{"compound": "zircon-type ScPO4", "space_group": "No. 141", "method": "DFT-r2SCAN", "volume [Å³ per atom]": 10.5, "expt.": "volume = 10.43 Å³/atom (diffraction)"}
{"compound": "B1 LaS", "method": "DFT-PBEsol", "volume [Å³ per atom]": 24.5, "expt.": "volume = 24.24 Å³/atom (diffraction)"}